Calculated properties

1. As2 B1 Ga1 (space group R3m), at 5 GPa: DFT (r2SCAN) V/N 17.3 Å^3/atom
2. Y2ScInN4 (space group P4mm), +1% biaxial strain in the (001) plane: DFT (r2SCAN) V/N 13.6 Å^3/atom
3. SnTe (space group Cmcm): HSE06+D3(BJ) V/N 35.2 Å^3/atom; vs measured: SnTe (Fm-3m): volume = 31.11 Å³/atom (diffraction)
4. Ir1 Sr2 (space group Fm-3m): hybrid DFT (HSE06) V/N 31.7 Å^3/atom